We ran hybrid DFT (HSE06) on UO₂F₂ (No. 166) and found that its computed Eg (direct) is 5.00 eV. When ZnO, doped with 10^15 cm⁻³ Li, grown at 1000 °C with anion share 0.84 and 10^−1 bar of hydrogen, annealed at 750 °C is calculated with r2SCAN (remark: hydrogen from H2 or its compound with the anion, whichever gives it the lower chemical potential), the Fermi level position at 300 K is 0.294 eV, the acceptor energy level is 0.234 eV and the dopant chemical potential relative to saturation is -1.87 eV. We ran DFT (PBE) on La₃Sb (No. 221) and found that its magnetic moment is 0.00 μ_B/atom. We ran PET-MAD, on structures that it relaxed and DFT didn't on the (110) facet of Co₂LiGe (No. 225) (remark: on (110), nearest to Co) and found that its NH₃ dissociation barrier starting from the gas-phase molecule, with energies and relaxed structures from a machine-learned interatomic potential is 0.24 eV, its MLIP activation barrier Ea for dissociation of adsorbed NH₃ at MLIP-optimized geometries is 0.79 eV, its transition-state energy for NH₃ dissociation (MLIP energies and geometries) is 0.24 eV and its dissociative adsorption energy of NH₃ with fragments on neighboring sites, relaxed and evaluated with a machine-learned potential is -0.38 eV. When the (100) surface of LaPd2Ge (Pnma) is calculated with r2SCAN+rVV10, the electron work function is 2.75 eV. When In6TeO12 (R-3) is calculated with DFT (r2SCAN), the average volume per atom is 12.3 Å³ per atom. When sulvanite-type NbCu₃Se₄ is calculated with hybrid DFT (HSE06), the computed Eg (direct) is 2.70 eV. When it is measured, the smallest direct gap is 2.45 eV (powder, optical absorption). When Si: silicon with 3 H added and 1 Si removed, in charge state +1, structure d4749e is calculated with PBEsol, the energy relative to the starting structure is -2.23 eV.